Calculated properties

crystal, space group, expt., method, remark, result
Pt2B, P63/mmc, -, vdW-DF3-opt2, -, lattice parameter a 2.925 Å; lattice parameter c 10.372 Å
cobalt phosphorus trisulfide, C2/m, a = 5.901 Å (on the paper's own axes), revTPSS, it relaxed far from the starting structure, lattice parameter a 5.725 Å; unit cell dimension b 9.921 Å; lattice parameter c 8.202 Å; interaxial angle β 104.84 degrees
strontium chromate, P21/c, "a = 7.065, b = 7.376, c = 6.741 Å (monazite-type, P21/n setting, powder XRD, on the paper's own axes)", GGA-PBE, -, lattice parameter a 6.819 Å; unit cell dimension b 7.492 Å; lattice parameter c 8.688 Å; interaxial angle β 126.14 degrees
wurtzite MgTe, P63mc, "a = 4.53, c = 7.36 Å (wurtzite (B4))", GGA-PBE, -, lattice parameter a 4.620 Å; lattice parameter c 7.484 Å